BiRbO2 [C2/c]; DD-RSH-CAM with spin-orbit coupling; computed energy band gap: 3.98 eV
CuGaSi2AsP3 [P1]; r2SCANh; computed energy band gap: 1.52 eV
Zr2HfO6 [Imma]; hybrid DFT (HSE06); computed energy band gap: 5.58 eV
HgCs2Ge [Cmcm]; DFT (r2SCAN); computed energy band gap: 0.43 eV
Ni3Th3Sb4 [I-43d]; hybrid DFT (HSE06); computed energy band gap: 1.02 eV
tetragonal TlInSe2 [I4/mcm]; hybrid DFT (HSE06); computed energy band gap: 1.21 eV [measured: band gap 1.22 eV (single crystal, 300 K, indirect)]
Al2Y6C [Fm-3m]; DFT (r2SCAN); computed energy band gap: 0.00 eV
AlInAg2Te4 [Pmn21]; DFT (r2SCAN); computed energy band gap: 0.70 eV
Ga2MoO6 [P42/mnm]; hybrid DFT (HSE06); computed energy band gap: 2.00 eV
Ge3P5 [C2/m]; hybrid DFT (HSE06); computed energy band gap: 1.21 eV
rutile HfO2 [P42/mnm]; hybrid DFT (HSE06); computed energy band gap: 5.65 eV [measured: HfO2 (P21/c): band gap 5.9 eV]
Ga2InOs [P-421m]; r2SCAN+rVV10; computed energy band gap: 0.35 eV
Ge2SbAsSe2 [P3m1]; HSE06 with spin-orbit coupling; computed energy band gap: 0.00 eV
Al5Tl4CsGe5O20 [P-4]; hybrid DFT (HSE06); computed energy band gap: 4.82 eV
Ga2ZnIr2OsGe2 [P-4n2]; hybrid DFT (HSE06); computed energy band gap: 0.28 eV
AlLuBa2O5 [P21/m]; hybrid DFT (HSE06); computed energy band gap: 4.88 eV
AlGaBe6Ag2O10 [Pm]; hybrid DFT (HSE06); computed energy band gap: 3.52 eV
Ta2MgO4 [Pnnm]; DFT (r2SCAN); computed energy band gap: 1.83 eV
BeS [Imm2]; hybrid DFT (HSE06); computed energy band gap: 3.01 eV [measured: BeS (F-43m): band gap 5.5 eV]
double perovskite WMgBa2O6; DFT (r2SCAN); computed energy band gap: 3.33 eV
Cu6BaO4 [P21/c]; r2SCAN+U; computed energy band gap: 1.59 eV
HfLu4Ge2O12 [Pmmn]; hybrid DFT (HSE06); computed energy band gap: 5.94 eV
GaAl3P2S3 [P21]; r2SCANh; computed energy band gap: 3.64 eV
MgH2 [Cmce]; hybrid DFT (HSE06); computed energy band gap: 4.73 eV